Calculated properties

- Si₂PN (space group P2/m, No. 10): DFT (r2SCAN) cell volume per atom 16.4 A^3/atom
- ordered Cd₀.₆Zn₀.₄Se₀.₆Te₀.₂S₀.₂ (space group Cm, No. 8): DFT (PBEsol) cell volume per atom 26.0 A^3/atom
- stillwellite-type SrBPO5 (space group P3221): DFT (r2SCAN) cell volume per atom 11.6 A^3/atom [measured: volume = 11.54 Å³/atom (diffraction)]
- VCoNi₂Si₅ (space group Imm2, No. 44): DFT (PBEsol) cell volume per atom 12.9 A^3/atom